{"compound": "Ga₆PAs₅ (010)", "space_group": "Cm, No. 8", "system": "18.2 Å thin film", "method": "HSE06@PBE", "calculated smallest direct gap [eV]": 1.459}
{"compound": "LiNbS₃", "space_group": "R3̄, No. 148", "method": "DFT (LDA)", "remark": "doubtful: it includes the strain energy of another functional's geometry", "formation energy [eV per atom]": -1.19}
{"compound": "3R-TaS₂", "system": "ultrathin sheet, 1 ML", "method": "MS2", "density of states within about 0.2 eV of the Fermi level [states/eV per atom]": 0.784}
{"compound": "HfZrCN", "space_group": "P3m1, No. 156", "method": "DFT (PBEsol)", "lattice constant a [Å]": 3.187, "lattice constant c [Å]": 5.481, "density [g/cm³]": 10.19, "mean distance to the nearest neighbour [Å]": 2.283, "mean distance from Zr to its 6 nearest neighbours [Å]": 2.306}
{"compound": "alpha-PbO2-type SnO₂", "space_group": "Pbcn, No. 60", "method": "DFT (r2SCAN)", "lattice constant a [Å]": 4.732, "lattice constant b [Å]": 5.744, "lattice constant c [Å]": 5.238, "density [g/cm³]": 7.031, "mean distance to the nearest neighbour [Å]": 2.035, "shortest distance between two atoms [Å]": 2.035, "expt.": "a = 4.714, b = 5.727, c = 5.214 Å (powder, X-ray diffraction, on the paper's own axes); SnO2 (phase not stated): density = 6950 kg/m³ (tetragonal)"}
{"compound": "WP₂", "space_group": "C2/m, No. 12", "system": "neutral vacancy on the P sublattice (8-fold site), supercell of 36 atoms, under phosphorus-rich conditions", "method": "DFT (PBEsol)", "formation energy [eV]": 2.52}
{"compound": "Hg₃ZnSe₂Te₂", "space_group": "Pm, No. 6", "method": "DFT (LDA)", "formation energy [eV per atom]": -0.22}
{"compound": "BeCd₂HgSe₄", "space_group": "Pm, No. 6", "method": "PW91", "volume [Å³ per atom]": 26.5}
{"compound": "InGaNAs (112̄0)", "space_group": "P3m1, No. 156", "system": "7.5 Å thin film", "method": "DFT (r2SCAN)", "surface energy [J/m²]": 0.57}
{"compound": "2H-SiC", "space_group": "P6₃mc, No. 186", "method": "DFT (LDA)", "formation energy [eV per atom]": -0.25, "expt.": "SiC (β, cubic, F-43m): formation enthalpy = -65.3 kJ/mol (298 K)"}
{"compound": "Al2CS", "space_group": "R3m", "system": "(11-20) surface, 5.1 Å film", "method": "DFT (PBEsol)", "mean distance to the nearest neighbour [Å]": 1.999, "distance between the film's outermost nuclei [Å]": 3.813, "shortest distance between two atoms [Å]": 1.854}
{"compound": "AlGa₂N₃ (101̄0)", "space_group": "P3̄m1, No. 164", "system": "10.3 Å thin film", "method": "DFT (r2SCAN)", "remark": "doubtful: it includes the strain energy of another functional's geometry", "surface energy [J/m²]": 3.35}
{"compound": "TiNb4AlC2", "space_group": "P-6m2", "system": "Cd substituting for Al, 1 in 4", "method": "DFT (PBEsol)", "remark": "doubtful: the cells may differ in a second way, such as a distortion that only some of them made, so their differences needn't come from the stated change", "density of states within about 0.4 eV of the Fermi level [states/eV per atom]": 0.711}
{"compound": "MoSeTe", "space_group": "P3̄m1, No. 164", "system": "neutral F interstitial, 24 atoms per supercell, pure elements as reference", "method": "PET-MAD-S 1.6 (machine-learned potential)", "remark": "doubtful: it includes the strain energy of another functional's geometry", "formation energy [eV]": -0.74}
{"compound": "LiCuO2", "space_group": "C2/m", "system": "(100) surface, 12.5 Å film", "method": "HSEsol", "remark": "doubtful: the step to a band edge, which was taken from another method's bands, may not hold here", "calculated band gap [eV]": 2.12}
{"compound": "Mn", "space_group": "Fm-3m", "system": "(110) surface, 5.0 Å film", "method": "DFT (PBEsol)", "remark": "doubtful", "calculated band gap [eV]": 0.00, "expt.": "bulk Mn (β, P4132): band gap = 0 eV (metallic, no gap)"}
{"compound": "PbSnSSe", "space_group": "R3m", "system": "(11-20) surface, 4.2 Å film", "method": "DFT (LDA)", "ionization potential [eV]": 4.78}
{"compound": "rhombohedral K₂Sn₂O₃", "system": "Ga at the Sn position, substituted fraction x = 1/8", "method": "DFT (PBE)", "remark": "doubtful: the moment doesn't fit the electron count, so bands are partly filled on this k-mesh", "net spin moment of the cell [μB]": 0.749, "largest spin moment on one atom [μB]": 0.166}
{"compound": "NaBiCl4", "system": "sheet", "method": "HSE06@PBE", "calculated band gap [eV]": 3.78}
{"compound": "In2AsSb", "space_group": "P3m1", "system": "(11-20) surface, 4.5 Å film", "method": "DFT (PBE)", "ionization potential [eV]": 5.13}
{"compound": "antifluorite Na₂Se", "method": "DFT (PBEsol)", "volume [Å³ per atom]": 26.1, "expt.": "volume = 26.31 Å³/atom (diffraction)"}
{"compound": "SnGe₅Se₂Te₄", "space_group": "Cm, No. 8", "method": "DFT (PBEsol)", "shear modulus (Hill average) [GPa]": 24.20, "Young's modulus (Hill average) [GPa]": 60.49, "Poisson's ratio (Hill average)": 0.250}
{"compound": "GeSi₂N₄", "space_group": "Pm, No. 6", "system": "neutral vacancy on the Ge sublattice (site 2 of 2), 42 atoms per supercell, pure elements as reference", "method": "MACE-MPA-0+D3(BJ) (machine-learned potential)", "formation energy [eV]": 9.22}
{"compound": "PdPtSTe", "space_group": "R3m", "method": "DFT (LDA)", "density of states within about 0.2 eV of the Fermi level [states/eV per atom]": 0.556, "mean Fermi velocity [10⁵ m/s]": 6.200}